Compound, Symmetry, Case, Method, Remark, Result, experiment
ZrCo₂P₂, "P3̄m1, No. 164", +1% uniaxial strain along [11-20], MACE-MPA-0 (machine-learned potential), -, lowest zone-center optical phonon frequency (negative if imaginary) 144.5 1/cm, -
A15 Nb, -, -, r2SCAN meta-GGA, -, density ρ 8.335 g/cm^3; average nearest-neighbor distance 2.723 angstrom; lattice parameter along the a axis 5.290 angstrom; average bond length from Nb to its 12 closest atoms 3.024 angstrom, Nb (Im-3m): density = 8.6 g/cm³ (fibre)
AgO, "P4₂/mmc, No. 131", -, r2SCAN meta-GGA, -, elastic stiffness coefficient c13 119.0 GPa; elastic stiffness coefficient c33 224.6 GPa; elastic stiffness coefficient c44 3.28 GPa; ν_VRH 0.468, -
BeAg₂TiS₄, "I4̄2m, No. 121", "-3% uniaxial strain along [100], other dimensions held", WC, -, computed bandgap 0.9 eV, -
TiTaV₂Ge₂, "P4mm, No. 99", -, DFT (PBEsol), -, atomic volume 15 A^3/atom, -
TiAu₂, "I4/mmm, No. 139", -2.4% biaxial strain in the (100) plane, DFT (PBEsol), -, mean density of states in a window of roughly ±0.2 eV centred on EF 0.559 states/eV per atom; average vF 2.090 10⁵ m/s; DOS spin polarization near EF 24.04 %; largest on-site spin moment 0.209 μB; E_strained − E_unstrained 6.443 meV/atom; average of the two in-plane principal stresses (tension taken as positive) -2.994 GPa, -
Ca₂H₂BrI, "P4mm, No. 99", -, HSE06 hybrid DFT, -, atomic volume 23 A^3/atom, -
ordered In₀.₅Ga₀.₂₅Al₀.₂₅P₀.₇₅Sb₀.₂₅, "Cm, No. 8", +2% biaxial strain in the (001) plane, optB88-vdW, -, E_strained − E_unstrained 5.416 meV/atom; average of the two in-plane principal stresses (tension taken as positive) 1.660 GPa, -
LaAlSe₂, "P2₁, No. 4", -, DFT (PBEsol), -, Debye temperature from elastic constants 297.8 K, -
FeOCl-type TiNBr, -, -, r2SCAN+D3(BJ), -, density ρ 4.317 g/cm^3; average nearest-neighbor distance 2.199 angstrom; lattice parameter along the a axis 3.353 angstrom; unit-cell parameter b 3.919 angstrom; c-axis length 8.301 angstrom; average nearest-neighbor distance at the 4-coordinate Ti site 2.004 angstrom, "a = 3.349, b = 3.927 Å (quoted experiment, on the paper's own axes)"
VMoSi₂Ge₂, "Cm, No. 8", -, MS-PBEl, doubtful: it includes the strain energy of another functional's geometry, energy relative to the composition-weighted average of VMoSi₄ and VMoGe₄ in their C2/m forms 24.72 meV/atom, -
HfTaN2, P63/mmc, -, DFT (PBEsol), doubtful, mean density of states in a window of roughly ±0.2 eV centred on EF 0.439 states/eV per atom, -
LaZr₃, "P4/mmm, No. 123", -, PET-OMat-S (machine-learned potential), -, atomic volume 26 A^3/atom, -
ScAu4Al, F-43m, -, OFR2, -, formation energy from the elements -0.2 eV/atom, -
SrAg₂Al₃, "P6/mmm, No. 191", -, r2SCAN meta-GGA, without LO-TO splitting, highest-frequency Γ mode without LO–TO splitting 345 1/cm, -
M-YTaO4, C2/c, at 1.5 GPa, DFT-LDA, -, atomic volume 12 A^3/atom, YTaO4 (P2/c) at ambient pressure: volume = 12.22 Å³/atom (diffraction)
Mg₃Pt₂AuGa₃, "P6̄2m, No. 189", -, r2SCAN+SOC, doubtful, mean density of states in a window of roughly ±0.2 eV centred on EF 0.329 states/eV per atom, -
InGaSb2, P-4m2, -, r2SCAN meta-GGA, -, lattice parameter along the a axis 4.483 angstrom; c-axis length 12.71 angstrom; density ρ 5.564 g/cm^3; average nearest-neighbor distance 2.732 angstrom; shortest bond length from Sb to its first coordination sphere 2.685 angstrom; longest Sb–neighbour distance in the first coordination sphere 2.814 angstrom, -
MgAu₂F₈, "C2/m, No. 12", -4.5% biaxial strain in the (001) plane, HSE06+D3(BJ), -, atomic volume 13 A^3/atom, unstrained MgAu2F8 (P21/c): volume = 14.02 Å³/atom (diffraction)
Ti₆N, "P3̄1m, No. 162", -, DFT (PBEsol), -, atomic volume 15 A^3/atom, -
ordered Fe₂Sb₀.₂₅As₀.₅P₀.₂₅, "Imm2, No. 44", -, BLYP, -, mean density of states in a window of roughly ±0.4 eV centred on EF 0.914 states/eV per atom; DOS spin polarization near EF -54.11 %; largest on-site spin moment 2.429 μB, -
NaRuF₆, "R3̄, No. 148", -, r2SCAN meta-GGA, -, largest on-site spin moment 1.842 μB, -
SrNbSbO₆, "P312, No. 149", -, PET-OMat-S+D3(BJ) (machine-learned potential), -, Hill-averaged shear modulus GH 40.51 GPa; VRH Young's modulus 106.0 GPa; highest Γ-point phonon frequency of the simulation cell 687.2 1/cm; ν_VRH 0.309; longitudinal sound speed in the polycrystalline material 5.417 km s⁻¹; polycrystalline transverse sound velocity 2.849 km s⁻¹, -
CsAuSe₃, "C2/c, No. 15", -, r2SCAN meta-GGA, -, atomic volume 33 A^3/atom, volume = 31.67 Å³/atom (diffraction)